Calculated properties

* yttrium iron iodide Y7FeI12 (No. 148), Ti replacing Y (Ti_Y) (6-fold site), 1/14 substitution: r2SCAN meta-GGA unit-cell parameter a 15.58 angstrom, c-axis length 10.63 angstrom, average distance from the dopant site to its 6 nearest neighbors 2.950 angstrom, atomic volume change ΔΩ/Ω0 -1.583 %
* As1 In5 P2 Sb2 (No. 119), Sn replacing In (Sn_In) (next to 2 P and 2 Sb), 1/25 substitution: r2SCAN meta-GGA unit-cell parameter a 4.400 angstrom, c-axis length 31.04 angstrom, atomic volume change ΔΩ/Ω0 0.688 %
* F4 O1 U1 (No. 160): DFT (PBEsol) unit-cell parameter a 13.33 angstrom, c-axis length 5.793 angstrom [lab value: a = 13.095, c = 5.658 Å (diffraction)]
* magnesium zinc oxide MgZn2O3 (No. 38): r2SCAN+rVV10 unit-cell parameter a 4.316 angstrom, b lattice parameter 3.450 angstrom, c-axis length 17.89 angstrom
* In6 S1 Se3 Te2 (No. 156): r2SCAN+D3(BJ) unit-cell parameter a 4.100 angstrom, c-axis length 25.54 angstrom
* S1 Se3 Si2 (No. 8), Cl replacing Se (Cl_Se) (site 3 of 3), 1/18 substitution: HSE06+D3 unit-cell parameter a 11.88 angstrom, b lattice parameter 5.780 angstrom, c-axis length 5.772 angstrom, average distance from the dopant site to its 2 nearest neighbors 2.365 angstrom, atomic volume change ΔΩ/Ω0 -0.283 %
* GeSi7 (P-4m2), Sb substituting for Ge, 1 in 4: r2SCAN meta-GGA unit-cell parameter a 3.890 angstrom, c-axis length 10.93 angstrom, average distance from the dopant site to its 4 nearest neighbors 2.562 angstrom, atomic volume change ΔΩ/Ω0 1.146 %
* strontium copper arsenide SrCuAs (No. 194): r2SCAN meta-GGA unit-cell parameter a 4.247 angstrom, c-axis length 8.569 angstrom [lab value: a = 4.273 Å (X-ray diffraction)]
* S2 Se1 Zn3 (No. 36): DFT (PBEsol) unit-cell parameter a 3.846 angstrom, b lattice parameter 19.98 angstrom, c-axis length 6.315 angstrom
* barium titanium ruthenium oxide Ba2TiRuO6 (No. 139), La replacing Ba (La_Ba), 1/6 substitution: r2SCAN meta-GGA unit-cell parameter a 5.653 angstrom, c-axis length 7.942 angstrom, average distance from the dopant site to its 12 nearest neighbors 2.750 angstrom, atomic volume change ΔΩ/Ω0 -0.636 %
* SnGeSi6 (Pmm2), In substituting for Ge, 1 in 4: r2SCAN meta-GGA unit-cell parameter a 3.986 angstrom, b lattice parameter 3.951 angstrom, c-axis length 11.36 angstrom, average distance from the dopant site to its 4 nearest neighbors 2.555 angstrom, atomic volume change ΔΩ/Ω0 1.481 %
* Al1 B1 In1 P3 (No. 156): HSE06 hybrid DFT unit-cell parameter a 3.739 angstrom, c-axis length 9.451 angstrom, volumetric mass density 3.563 g/cm3, mean distance to the closest neighbouring atom 2.211 angstrom, smallest interatomic separation 1.964 angstrom
* UFe4Sn2 (P42/mnm): DFT (PBEsol) (remark: doubtful) unit-cell parameter a 7.096 angstrom, c-axis length 4.447 angstrom, volumetric mass density 10.37 g/cm3, mean distance to the closest neighbouring atom 2.478 angstrom, smallest interatomic separation 2.331 angstrom
* Ti6VMoC4 (R3m): r2SCAN meta-GGA unit-cell parameter a 6.002 angstrom, c-axis length 14.69 angstrom
* FePd3 (P63/mmc), Co substituting for Fe, 1 in 6: DFT (PBEsol) unit-cell parameter a 5.428 angstrom, c-axis length 4.380 angstrom, average distance from the dopant site to its 12 nearest neighbors 2.694 angstrom, atomic volume change ΔΩ/Ω0 -0.263 %
* Pt-Al compound Pt3Al (No. 140), Ni replacing Al (Ni_Al), 25% Ni doping: r2SCAN meta-GGA unit-cell parameter a 5.495 angstrom, c-axis length 7.753 angstrom, average distance from the dopant site to its 12 nearest neighbors 2.744 angstrom, atomic volume change ΔΩ/Ω0 -0.828 %
* Hf2WTiO8 (Pm): DFT (PBEsol) unit-cell parameter a 4.777 angstrom, b lattice parameter 3.074 angstrom, c-axis length 9.521 angstrom
* Be1 C1 N2 (No. 119): HSE06 hybrid DFT unit-cell parameter a 2.978 angstrom, c-axis length 8.533 angstrom, volumetric mass density 2.152 g/cm3, mean distance to the closest neighbouring atom 1.350 angstrom, smallest interatomic separation 1.217 angstrom
* Cd1 S3 Se1 Zn3 (No. 156): r2SCAN meta-GGA unit-cell parameter a 3.934 angstrom, c-axis length 12.98 angstrom
* Zr-Au-Bi compound Zr6AuBi2 (No. 157), Nb replacing Zr (Nb_Zr) (11-fold site), 1/18 substitution: r2SCAN meta-GGA unit-cell parameter a 7.888 angstrom, c-axis length 3.826 angstrom, average distance from the dopant site to its 11 nearest neighbors 3.220 angstrom, atomic volume change ΔΩ/Ω0 -0.848 %
* cubic double perovskite Sr2AlNbO6, Na replacing Nb (Na_Nb), 1/4 substitution: r2SCAN meta-GGA unit-cell parameter a 7.843 angstrom, average distance from the dopant site to its 6 nearest neighbors 2.132 angstrom, atomic volume change ΔΩ/Ω0 2.163 %
* Nb-Rh compound NbRh (No. 123), W replacing Nb (W_Nb), 25% W doping: r2SCAN meta-GGA unit-cell parameter a 2.815 angstrom, c-axis length 3.874 angstrom, average distance from the dopant site to its 12 nearest neighbors 2.790 angstrom, atomic volume change ΔΩ/Ω0 -1.840 %
* S1 Te3 Zn4 (No. 160), P replacing Te (P_Te) (site 2 of 3), 1/12 substitution: r2SCAN meta-GGA unit-cell parameter a 4.160 angstrom, c-axis length 41.06 angstrom, average distance from the dopant site to its 4 nearest neighbors 2.313 angstrom, atomic volume change ΔΩ/Ω0 -2.388 %
* chalcopyrite CuBSe2, Li replacing Cu (Li_Cu), 1/10 substitution: r2SCAN meta-GGA unit-cell parameter a 5.308 angstrom, c-axis length 9.628 angstrom, average distance from the dopant site to its 4 nearest neighbors 2.418 angstrom, atomic volume change ΔΩ/Ω0 0.330 %